Within r²SCAN, KZnN (P63/mmc) is found to have a computed direct band gap of 0.15 eV.

tetragonal Ga1 Hg2 Na1 Te4 (I-42m) was studied in HSE06+D3, where its computed direct band gap equals 1.01 eV, its computed band-gap energy (incl. SOC) equals 0.76 eV, its density ρ equals 6.36 g/cm³ and its formation energy with respect to competing phases equals 52 meV atom⁻¹.

orthorhombic As1 Cs1 Ga1 Sb3 (Pnma) was studied in HSE, where its computed direct band gap equals 1.11 eV.

orthorhombic cadmium diarsenide (C2221) was studied in HSE, where its computed direct band gap equals 1.81 eV.

Within HSE, tetragonal In1 O6 Rh1 Te1 (P42nm) is found to have a computed direct band gap of 2.25 eV, a density ρ of 7.09 g/cm³ and a formation energy with respect to competing phases of 37 meV atom⁻¹.

rhombohedral In1 Lu1 N2 (R-3m) was studied in HSE, where its computed direct band gap equals 2.88 eV.

BaGa2O4 (Pna21) was studied in r2SCANh, where its computed direct band gap equals 4.62 eV, its density ρ equals 5.26 g/cm³ and its formation energy with respect to competing phases equals 6 meV atom⁻¹.

Within HSE, triclinic ordered PbSn0.5Ge0.5Te2 (P1) is found to have a computed direct band gap of 0.99 eV, a density ρ of 7.13 g/cm³ and a formation energy with respect to competing phases of 28 meV atom⁻¹.

orthorhombic ordered Mg0.25Zn0.75Sb2O4 (C222) was studied in HSE, where its computed direct band gap equals 3.48 eV.

Within HSE, trigonal As2 O6 Sr1 (P-31m) is found to have a computed direct band gap of 5.87 eV.

tetragonal ordered CdGe0.5Si0.5P2 (I-4) was studied in HSE, where its computed direct band gap equals 2.09 eV, its computed band-gap energy (incl. SOC) equals 2.08 eV, its density ρ equals 4.27 g/cm³ and its formation energy with respect to competing phases equals 0 meV atom⁻¹.

As measured, WMoSe2S2 (alloy, P63/mmc) has an optical gap of 1.74 eV (nanostructure, UV-Vis absorbance). WMoSe2S2 (P-6m2) was studied in HSE06+D3, where its computed direct band gap equals 1.72 eV, its density ρ equals 7.82 g/cm³ and its formation energy with respect to competing phases equals 11 meV atom⁻¹.

tetragonal Ge1 O25 Ta8 Te1 (I-4) was studied in HSE, where its computed direct band gap equals 3.89 eV, its density ρ equals 7.30 g/cm³ and its formation energy with respect to competing phases equals -4 meV atom⁻¹.

Within HSE, tetragonal Al2 Bi1 Se4 (P4/nnc) is found to have a computed direct band gap of 3.06 eV.

Within r²SCAN, Ca3As2O6 (P21/c) is found to have a computed direct band gap of 3.71 eV.

trigonal Ca2 Cd1 Te3 (P-3m1) was studied in HSE, where its computed direct band gap equals 2.38 eV.

Experiment gives Cu2CdGeSe4 (I-42m) a band gap of 1.29 eV (α, stannite type). Within HSE, tetragonal copper cadmium germanium selenide is found to have a computed direct band gap of 0.85 eV.

Mg2SeS (P-4m2) was studied in HSE, where its computed direct band gap equals 3.83 eV.

Within HSEsol, monoclinic B2 O9 Sb4 (P21) is found to have a computed direct band gap of 4.88 eV, a computed band-gap energy (incl. SOC) of 4.59 eV, a density ρ of 3.60 g/cm³ and a formation energy with respect to competing phases of 45 meV atom⁻¹.

monoclinic ordered CuTa0.5Nb0.5O3 (C2/m) was studied in r2SCAN+U, where its computed direct band gap equals 2.01 eV.

Within HSE, orthorhombic As1 Cd2 Ga1 S2 (Pmn21) is found to have a computed direct band gap of 1.43 eV and a computed band-gap energy (incl. SOC) of 1.41 eV.

When Rh2O3 (III, Pbca) is measured, the band gap is 1.2 eV. When Rh2O3 (phase not stated) is measured, the density is 8.2 g/cm³. Rh2O3 (Ia-3) was studied in HSE, where its computed direct band gap equals 2.06 eV, its density ρ equals 7.87 g/cm³ and its formation energy with respect to competing phases equals 142 meV atom⁻¹.

orthorhombic In2 N3 Y1 (Cmc21) was studied in r²SCAN, where its computed direct band gap equals 1.65 eV.

Within HSE, orthorhombic As2 Hg1 Mg2 (Ibca) is found to have a computed direct band gap of 0.85 eV.

Within HSE, monoclinic Ag2 Br2 Ca1 O2 (C2/m) is found to have a computed direct band gap of 3.52 eV.

cubic Ca6 Ge1 O8 (Fm-3m) was studied in HSE, where its computed direct band gap equals 4.38 eV.

SbBO4 (I41/amd) was studied in HSE, where its computed direct band gap equals 3.72 eV, its computed band-gap energy (incl. SOC) equals 3.69 eV, its density ρ equals 6.11 g/cm³ and its formation energy with respect to competing phases equals 104 meV atom⁻¹.

Measurements on CaWO4 (I41/a) find a density of 6.062 g/cm³ (scheelite). scheelite-type calcium tungstate was studied in HSE, where its computed direct band gap equals 5.83 eV, its computed band-gap energy (incl. SOC) equals 5.79 eV, its density ρ equals 6.05 g/cm³ and its formation energy with respect to competing phases equals -115 meV atom⁻¹.

rhombohedral Be2 Mg1 S3 (R3m) was studied in HSE, where its computed direct band gap equals 4.34 eV, its density ρ equals 2.40 g/cm³ and its formation energy with respect to competing phases equals 136 meV atom⁻¹.

Within HSE06+D3, trigonal As1 In2 Se1 (P-3m1) is found to have a computed direct band gap of 0.44 eV, a computed band-gap energy (incl. SOC) of 0.38 eV, a density ρ of 5.67 g/cm³ and a formation energy with respect to competing phases of 48 meV atom⁻¹.

Within HSE, monoclinic Al3 Cu1 Na2 Se6 (C2/c) is found to have a computed direct band gap of 3.09 eV.

SnGeSi2 (I-42d) was studied in HSE, where its computed direct band gap equals 1.20 eV.